How well do first-principles methods describe Nd(OH)2Cl (P21/m)?

### Volume
| source | value | notes |
|---|---|---|
| r2SCAN | 12.71 Å³/atom | calculated |
| MACE-MPA-0 (machine-learned potential) | 12.83 Å³/atom | calculated |
| PBEsol | 12.13 Å³/atom | calculated |
| lab | 12.51 Å³/atom | 141 K, diffraction |
| lab | 12.58 Å³/atom | diffraction |